DFT results

TASK gives ordered Mg0.25Cd0.75Te (P3m1) (uniaxial strain ∥ [1-100]: -1%) a computed E_g (direct) of 2.256 eV.
GFN1-xTB (tight binding) predicts that rhombohedral boron nitride (pressure: 1.5 GPa) has a computed E_g (direct) of 4.059 eV. Measurements on BN (hexagonal (h-BN), P63/mmc) find a smallest direct gap of 6.4 eV (film, 300 K, photocurrent spectroscopy).
hybrid DFT (HSE06) gives hafnium(IV) sulfide (I4/m) a computed E_g (direct) of 2.183 eV.
DSH predicts that rhombohedral tetraaluminium tricarbide (uniaxial strain ∥ [1-100]: -1.5%, transverse dimensions constant) has a computed E_g (direct) of 3.060 eV.
DFT (r2SCAN) gives YGaAl3N5 (Imm2) (+1.5% biaxial strain in the (100) plane, other dimensions held) a computed E_g (direct) of 2.537 eV.
DD-r2SCANH gives HfZrO4 (P2/c) a computed E_g (direct) of 7.000 eV.
MS0 gives ordered Sc0.5Al0.5N (P-4m2) (pressure: 6 GPa) a computed E_g (direct) of 3.409 eV.
hybrid DFT (HSE06) gives Cu2HgSiSe2Te2 (Fmm2) a computed E_g (direct) of 0.840 eV.